When Ti2Ag [I4/mmm, #139] is calculated with revPBE, the V/N is 17.8 Å³/atom. When CaFeSi2O6 [C2/c] is calculated with vdW-DF3-opt2, the magnetic moment per atom is 0.40 μB per atom. We ran B3LYP on hexagonal MgB2 and found that its bulk modulus B is 148 GPa. Measurements on MgB2 (P6/mmm) find a bulk modulus of 155 GPa (hexagonal MgB2 (AlB2 type), powder, 300 K, synchrotron x-ray diffraction in diamond anvil cell). We ran revPBE on VOCl [Pmmn, #59] (remark: it relaxed far from the starting structure) and found that its magnetic moment per atom is 0.67 μB per atom. When CdCl2-type NiCl2 is calculated with RPBE (remark: it relaxed far from the starting structure), the high-frequency relative permittivity is 3.75. When Ba2BiInS5 [Cmc2_1, #36] is calculated with HSE06, the cell length a is 4.165 angstrom, the b is 18.522 angstrom and the c is 12.905 angstrom. In experiments on it, a = 4.253, b = 18.252, c = 12.685 Å (293 K, diffraction, on the paper's own axes). When Li2GeO3 [Cmc2_1, #36] is calculated with PBE0, the isotropic shear modulus is 45.6 GPa, the isotropic modulus of elasticity E is 113 GPa, the effective isotropic Poisson ratio is 0.242, the elastic stiffness c11 is 135 GPa, the elastic stiffness c12 is 43.3 GPa and the elastic stiffness c13 is 45.3 GPa. When blue vitriol (CuSO4·5H2O) is calculated with optB88-vdW, the Cu spin moment is 0.69 μB. When KF [Fm-3m, #225] is calculated with HSEsol, the isotropic shear modulus is 18.9 GPa, the isotropic modulus of elasticity E is 48.1 GPa, the effective isotropic Poisson ratio is 0.271, the elastic stiffness c11 is 74.1 GPa, the elastic stiffness c12 is 15.5 GPa and the elastic stiffness c13 is 15.5 GPa. As measured, it has a shear modulus of 17 GPa (rocksalt), a Young's modulus of 41 GPa, a Poisson's ratio of 0.275 (isotropic average of measured elastic constants), a C11 of 65 GPa (cubic, single crystal, 298 K) and a C12 of 14.6 GPa (NaCl type, single crystal, 298 K). We ran RPBE on BaCoF4 [Cmc21] (remark: in its own antiferromagnetic order) and found that its magnetic moment per atom is 0.00 μB per atom. When δ-Er2S3 [P2_1/m, #11] is calculated with SCAN, the E_form is -2.35 eV/atom. We ran PBEsol on rock-salt RbBr [Fm-3m, #225] and found that its cell length a is 6.846 angstrom. As measured, it has a = 6.891 Å (293 K, X-ray back-reflection). We ran RPBE on HoRh [Pm-3m, #221] (remark: 4f moments left out) and found that its Rh spin moment is 0.00 μB. We ran BLYP on skutterudite EuRu4Sb12 and found that its magnetic moment per atom is 0.38 μB per atom. When EuRu4Sb12 (Im-3) is measured, the saturation moment per atom is 0.3647 μB (polycrystal, 2.1 K, magnetisation). We ran r2SCAN+D3 on L21 Ni2HfAl and found that its magnetic moment per atom is 0.00 μB per atom. When wurtzite CdSe [P6_3mc, #186] is calculated with B3LYP, the E_form is -0.81 eV/atom. Measurements on CdSe (P63mc) find a formation enthalpy of -136.6 kJ/mol (α, 298.15 K, emf). When Cu2ZnSiS4 [Pmn2_1, #31] (r²SCAN-relaxed geometry) is calculated with GLLB-SC, the calculated minimum direct energy gap is 2.97 eV. As measured, Cu2ZnSiS4 (Pmn21) has a smallest direct gap of 3.32 eV (wurtz-stannite, 300 K). We ran BLYP on LuFe2O4 [R-3m] and found that its E_form is -2.15 eV/atom. We ran vdW-DF2 on Ca2CuO3 [Immm, #71] and found that its longitudinal sound velocity is 6.73 km s⁻¹, its transverse sound velocity is 3.76 km s⁻¹ and its Debye temperature is 511 K. In the lab, it shows a Debye temperature of 513 K (polycrystal, calorimetric, heat capacity fit). When pyrochlore Nd2Zr2O7 is calculated with rev-vdW-DF2, the V/N is 13.9 Å³/atom. When it is measured, the volume is 13.86 Å³/atom (diffraction). When post-perovskite CaPtO3 is calculated with r2SCAN, the elastic stiffness c33 is 336 GPa, the elastic stiffness c44 is 71.8 GPa and the elastic stiffness c66 is 93.0 GPa. When L12 ErPt3 is calculated with OFR2, the cell length a is 4.046 angstrom. When ErPt3 (Pm-3m) is measured, a = 4.05 Å (ordered Cu3Au type). When rutile TiO2 [P4_2/mnm, #136] is calculated with PBEsol, the E_form is -3.12 eV/atom. When TiO2 (P42/mnm) is measured, the formation enthalpy is -218 kcal/mol (rutile, 298 K). When CsSmCdSe3 [Cmcm, #63] is calculated with PBE0, the cell length a is 4.343 angstrom, the b is 16.208 angstrom and the c is 11.312 angstrom. In experiments on it, a = 4.3, b = 15.779, c = 11.201 Å (153 K, diffraction, on the paper's own axes).